Calculated properties

AgCu$_{3}$Al$_{6}$ (space group P3m1), tin substitutional on aluminum (Sn$_\text{Al}$) (site 4 of 6), 1/24 substitution | r2SCAN | density of states within about 0.4 eV of the Fermi level: 0.254 states/eV per atom
V$_{2}$Te (space group P4/nmm), nitrogen substitutional on tellurium (N$_\text{Te}$), 1/8 substitution | HSE06+D3(BJ) | density of states within about 0.4 eV of the Fermi level: 0.465 states/eV per atom
Mg$_{3}$La$_{3}$Ir$_{2}$Au (space group P31m) | vdW-DF3-opt2 | density of states within about 0.4 eV of the Fermi level: 0.646 states/eV per atom
ZrV$_{3}$N$_{4}$ (space group Pm$\bar{3}$m) | v2-sregTM | density of states within about 0.4 eV of the Fermi level: 0.846 states/eV per atom
RuRh$_{3}$Al$_{8}$ (space group Immm) | BEEF-vdW | density of states within about 0.4 eV of the Fermi level: 0.389 states/eV per atom
BaCu$_{4}$P$_{2}$ (space group R$\bar{3}$m) | HSE03 | density of states within about 0.4 eV of the Fermi level: 0.152 states/eV per atom
γ′-Co$_{4}$N | r2SCAN | density of states within about 0.4 eV of the Fermi level: 0.869 states/eV per atom | spin polarisation near the Fermi level: -78.50 % | largest spin moment on one atom: 2.099 μB [lab value: Co4N (Pm-3m): ordered moment = 1.75 μB (film, for Co, 17 K, polarised neutron reflectivity at 0.5 T)]
Zr$_{5}$Ga$_{2}$Sb (space group Fmmm), tin substitutional on antimony (Sn$_\text{Sb}$), 1/4 substitution | LDA | density of states within about 0.4 eV of the Fermi level: 1.173 states/eV per atom
Ta$_{5}$Mo$_{3}$ (space group I4mm) | HSE06 | density of states within about 0.4 eV of the Fermi level: 0.729 states/eV per atom
NbV$_{2}$ (space group Fd$\bar{3}$m), tungsten substitutional on niobium (W$_\text{Nb}$), 1/8 substitution | PBEsol | density of states within about 0.4 eV of the Fermi level: 1.179 states/eV per atom
Ca$_{3}$Ir$_{2}$Ga (space group R$\bar{3}$c), neutral iridium self-interstitial (Ir$_\text{i}$), 24-atom simulation cell | r2SCAN | density of states within about 0.4 eV of the Fermi level: 0.461 states/eV per atom
Nb$_{3}$CrAl$_{2}$C$_{2}$ (space group P3m1), neutral carbon vacancy (V$_\text{C}$) (next to 6 Nb), 32-atom simulation cell | HSE12 | density of states within about 0.4 eV of the Fermi level: 0.277 states/eV per atom
TiCo2Se3 (space group P21/m) | r2SCAN+rVV10 | density of states within about 0.4 eV of the Fermi level: 0.395 states/eV per atom | spin polarisation near the Fermi level: -66.59 % | largest spin moment on one atom: 1.860 μB
B₆C (space group R-3m, No. 166), Zn substitutional on B (next to 1 C), sublattice concentration 1/48 | AM05 | density of states within about 0.4 eV of the Fermi level: 0.136 states/eV per atom
TiPt$_{2}$SSe$_{5}$ (space group P3m1) | optPBE-vdW | density of states within about 0.4 eV of the Fermi level: 0.244 states/eV per atom
InAl$_{5}$N$_{5}$As (space group P3m1) | LDA | density of states within about 0.4 eV of the Fermi level: 0.119 states/eV per atom